First-principles data

In₂GaAs₃ (space group P3m1, trigonal); r²SCAN; formation energy per atom: -0.39 eV/atom
rock-salt NaCl (space group Fm3̄m, cubic); PBE+D3(BJ); formation energy per atom: -1.98 eV/atom [measured: formation enthalpy -411 kJ/mol (298 K, thermochemical table)]
NbTaSi (space group Ima2); GGA-PBEsol; formation energy per atom: -0.62 eV/atom
CoCu2Al (space group P2/m); GGA-PBE; formation energy per atom: -0.14 eV/atom
In₆Sn (space group C2/m, monoclinic); GGA-PBE (remark: doubtful: it includes the strain energy of another functional's geometry); formation energy per atom: 0.03 eV/atom
Ga6Al2N7P (space group Cm); GGA-PBE; formation energy per atom: -0.54 eV/atom
ZnSnO₃ (space group R32, rhombohedral); DFT-LDA (remark: doubtful: it includes the strain energy of another functional's geometry); formation energy per atom: -1.87 eV/atom
PtSi (space group P63/mmc); PET-MAD-S 1.6 (machine-learned potential); formation energy per atom: -0.64 eV/atom [measured: PtSi (Pnma): formation enthalpy -120 kJ/mol (298.15 K)]
GaGe₂SbTe₅ (space group P3m1, trigonal); rev-vdW-DF2; formation energy per atom: -0.12 eV/atom
Co₂Rh (space group P3̄m1, trigonal); PET-OMat-S (machine-learned potential); formation energy per atom: 0.07 eV/atom
TaNbN₂ (space group Imm2, orthorhombic), Imm2-type order, 58% pairs of dissimilar atoms; LAK (remark: doubtful: it includes the strain energy of another functional's geometry); formation energy per atom: -1.20 eV/atom
KBaTiNbO₆ (space group F4̄3m, cubic); r²SCAN; formation energy per atom: -3.13 eV/atom
Al₈P₇As (space group Cm, monoclinic); rSCAN (remark: doubtful: it includes the strain energy of another functional's geometry); formation energy per atom: -0.43 eV/atom
Ga₂AlInO₆ (space group R3, rhombohedral); SevenNet-0 (machine-learned potential); formation energy per atom: -2.05 eV/atom
KCrGeO4 (space group P213); PBE+U; formation energy per atom: -2.03 eV/atom
AgInS2 (space group Ama2); PET-OMAD-S (machine-learned potential); formation energy per atom: -0.39 eV/atom
Hf₃Zr₂S₃Se₇ (space group P3m1, trigonal); r²SCAN+D3(BJ); formation energy per atom: -1.66 eV/atom
CuZn₅Te₆ (space group P3m1, trigonal); GGA-PBEsol (remark: doubtful: it includes the strain energy of another functional's geometry); formation energy per atom: -0.30 eV/atom
Co2CuAl2 (space group I4/mmm); GGA-PBE; formation energy per atom: -0.26 eV/atom
CdMg₃S₃Se (space group P3m1, trigonal); PET-MAD-S 1.6+D3(BJ) (machine-learned potential); formation energy per atom: -1.45 eV/atom
Ag₃In₃Sn₂ (space group Pmm2, orthorhombic); TPSS (remark: doubtful: it includes the strain energy of another functional's geometry); formation energy per atom: 0.06 eV/atom
HfWCN (space group P3m1, trigonal); PET-OMAD-S (machine-learned potential); formation energy per atom: -0.73 eV/atom
Sc₂InAlN₄ (space group R3m, rhombohedral); GGA-PBEsol; formation energy per atom: -1.28 eV/atom
WC-type HfN; AM05 (remark: doubtful: it includes the strain energy of another functional's geometry); formation energy per atom: -1.61 eV/atom [measured: HfN (Fm-3m): formation enthalpy -369.3 kJ/mol (298 K)]